YScCu₂Zn₂P₄ (P3m1) by r2SCAN → volume per atom 17 A^3/atom
ordered Ga₀.₅Al₁.₅O₃ (I4₁/amd) by HSE06 → volume per atom 10 A^3/atom
Nd₂PmPa₃O₁₂ (Fddd) by r2SCAN → volume per atom 14 A^3/atom
Rb7CuPu8Cl48 (P3) by r²SCAN+U → volume per atom 33 A^3/atom
Na₃Li₁₂ScV₁₅O₄₅(BO₃) (P1) by PBEsol → volume per atom 12 A^3/atom
Ba₂GaTaO₆ (Fm3̄m) by r2SCAN → volume per atom 13 A^3/atom
NiBi₂ (P6₃/mmc) by r2SCAN → volume per atom 25 A^3/atom
Sc₂Zr₁₀Ga₄C₇I (R3̄m) by r2SCAN → volume per atom 17 A^3/atom
Mg₃Se₂S (Immm) by r²SCAN+rVV10 → volume per atom 19 A^3/atom
4Hb-TaS2 (P63/mmc) by optB86b-vdW → volume per atom 19 A^3/atom [measured: TaS2 (Fmm2): volume 35.06 Å³/atom (diffraction)]
Ca₂SiS₄ (P2₁/m) by r2SCAN → volume per atom 22 A^3/atom
K₉Hg₅TlTe₅ (P1) by r²SCAN+rVV10 → volume per atom 35 A^3/atom
NiHg₃ (Cmme) by r2SCAN → volume per atom 21 A^3/atom
Mn₆Ge (C2/m) by r2SCAN → volume per atom 14 A^3/atom
Zn2Si3O8 (P4332) by r2SCAN → volume per atom 10 A^3/atom
Al₂V₄O₁₃ (C2/m) by r2SCAN → volume per atom 11 A^3/atom